Mg4NiZn3 (space group P4/mmm); PBEsol; volume 16 Å³/atom
NbVW (space group P3m1); TM; volume 16 Å³/atom
Al4Te4BrClI2 (space group P1); r2SCAN+D3(BJ)-ATM; volume 36 Å³/atom
HfPtPdCu (space group I-4m2), +1.6% biaxial strain in the (001) plane; HSE06; volume 16 Å³/atom
Y2AgC (space group R-3m); MACE-MPA-0 (machine-learned potential); volume 22 Å³/atom
Li2Be2PAs (space group P-6m2); PBEsol; volume 14 Å³/atom
magnesium boron nitride (space group P6_3/m); PBEsol; volume 10 Å³/atom [observed: Mg3BN3 (P63/mmc): volume 12.46 Å³/atom (diffraction)]
Cs2MoOF5 (space group I4mm), -2.4% biaxial strain in the (001) plane; PBEsol0; volume 20 Å³/atom
cubic strontium chloride, -0.8% strain applied along the [110] axis; PBEsol+D3(BJ); volume 27 Å³/atom [observed: unstrained SrCl2 (Fm-3m): volume 28.30 Å³/atom (diffraction)]
CsRbNaAlH6 (space group F-43m), (001) plane strained biaxially by +0.5%; SCAN; volume 15 Å³/atom
MgCuO2 (space group Cmme), +3% strain applied along the [010] axis; r2SCAN; volume 9 Å³/atom
ScZrRuPt (space group F-43m), (001) plane strained biaxially by -1%; PBEsol; volume 17 Å³/atom